First-principles data

[r2SCAN+D3(BJ)-ATM] In₂Ga₂As₂BiSb (#6): volume = 29 Å³/atom
[RPBE] KO₄Br (#88), (001) surface plane, 6.5 Å thin film (remark: doubtful: it includes the strain energy of another functional's geometry): surface energy = 0.1 J/m2
[r2SCAN meta-GGA] YSc2N3 (I4/mmm), (110) surface, 4.6 Å film: surface energy = 1.1 J/m2
[GGA-PBEsol] AlTaO4 (C2/m), (100) surface, 11.6 Å film: mean distance to the nearest neighbour = 1.869 Å, distance between the film's outermost nuclei = 10.23 Å, shortest distance between two atoms = 1.803 Å
[r2SCAN+rVV10] BiSbSeTe2 (R3m), sheet, 2 layers (remark: doubtful): ionization energy = 4.7 eV
[PET-OMat-S (machine-learned potential)] In₄NPAs₂ (#8): bulk modulus = 60 GPa
[MACE-MPA-0 (machine-learned potential)] ordered NiGe₀.₅Si₀.₅ (#31), (100) surface plane, 6.8 Å thin film: surface energy = 1.6 J/m2
[PET-OMat-S+D3(BJ) (machine-learned potential)] Ti2N2ClBr (R3m): bulk modulus = 53 GPa
[GGA-PBEsol] MnZnTe₂ (#115): largest spin moment on one atom = 3.893 μB
[r2SCAN+rVV10] ordered Hg₀.₅Zn₀.₅S₀.₅Se₀.₅ (#156): shear modulus (Hill average) = 19.53 GPa, Young's modulus (Hill average) = 53.19 GPa, elastic constant C11 = 88.36 GPa, elastic constant C12 = 51.30 GPa, elastic constant C13 = 45.23 GPa, elastic constant C33 = 119.5 GPa
[GGA-PBEsol] Mo3CrN4 (P-6m2): density of states within about 0.2 eV of the Fermi level = 0.513 states/eV per atom, shear modulus (Hill average) = 226.6 GPa, Young's modulus (Hill average) = 566.7 GPa, elastic constant C11 = 637.7 GPa, elastic constant C12 = 221.7 GPa, elastic constant C13 = 219.5 GPa
[DFT-LDA] PtS₂ (#164), 2D slab, 2-layer slab: cleavage energy = 0.3 J/m2
[GGA-PBEsol] PdNi₄ (#166), (10-11) surface plane, 4.4 Å thin film: work function = 5.0 eV
[PET-MAD-S 1.6 (machine-learned potential)] HfZr₃CN₃ (#38): bulk modulus = 216 GPa
[GGA-PBE] SrAg₄As₂ (#166), (10-11) surface plane, 7.9 Å thin film: work function = 3.8 eV
[r2SCAN meta-GGA] TlSe-type TlInS₂ (#140): volume = 26 Å³/atom; vs lab value: TlInS2 (P63/mmc): volume = 23.43 Å³/atom (diffraction)
[GGA-PBE] Na2CuInP2 (P-4m2), (001) surface, 14.2 Å film: electron affinity = 2.1 eV
[r2SCAN meta-GGA] HgP₄ (#14), (010) surface plane, 7.8 Å thin film: ionization energy = 5.1 eV
[PET-MAD-S 1.6 (machine-learned potential)] ordered Ga₀.₄Al₀.₆Sb₀.₈As₀.₂ (#160): volume = 28 Å³/atom
[rVV10] MoTe4Br (P-1) (remark: doubtful): hole mass (harmonic mean over directions) = 0.818 m_e
[HSE06@PBE] 3R-MoS₂, neutral Vac_S (site 2 of 2), (0001)-oriented, in-plane biaxial strain of +1.5%, supercell size 36 atoms (remark: doubtful): calculated widest gap near the Fermi level = 0.715 eV
[GGA-PBEsol] TiTaC2 (R-3m), (11-20) surface, 9.3 Å film: mean distance to the nearest neighbour = 2.124 Å, distance between the film's outermost nuclei = 7.734 Å, shortest distance between two atoms = 2.048 Å
[rev-vdW-DF2] Ga5P4As (Cm), (010) surface, 3.9 Å film: ionization energy = 5.5 eV
[GGA-PBE] Nb₂CrFe (#123): density of states within about 0.2 eV of the Fermi level = 0.676 states/eV per atom, mean Fermi velocity = 2.920 10⁵ m/s, spin polarisation near the Fermi level = 17.85 %, largest spin moment on one atom = 0.651 μB
[GGA-PBE] CoAg (P-6m2), (11-20) surface, 8.1 Å film: spin polarisation near the Fermi level = -62.55 %, largest spin moment on one atom = 1.841 μB
[GGA-PBE] Ge₂MoCrTe₆ (#146), 2D slab, thickness 1 layer: largest spin moment on one atom = 3.167 μB
[DFT-LDA] K2WCl6 (Fm-3m): density of states within about 0.4 eV of the Fermi level = 0.701 states/eV per atom
[PBE0] Ga₅ScN₆ (#146): calculated widest gap near the Fermi level = 4.150 eV, calculated gap between filled and empty levels = 4.150 eV
[GGA-PBE] InAgTe₂ (#113), (100) surface plane, 11.0 Å thin film: ionization energy = 5.1 eV
[GGA-PBE] WVO₄ (#65), (100) surface plane, 6.6 Å thin film: mean distance to the nearest neighbour = 1.870 Å, distance between the film's outermost nuclei = 6.268 Å, shortest distance between two atoms = 1.759 Å
[GGA-PBE] NbSi₃C₄ (#156), neutral Si_Nb, 32-atom simulation cell, with respect to the elemental phases (remark: doubtful: it includes the strain energy of another functional's geometry): defect formation energy = -0.9 eV
[BLYP] Fe₃Pt₄Ni₅ (#10), neutral Vac_Pt, 24-atom supercell: density of states within about 0.4 eV of the Fermi level = 0.883 states/eV per atom, spin polarisation near the Fermi level = -51.69 %, net spin moment of the cell = 27.47 μB, largest spin moment on one atom = 3.114 μB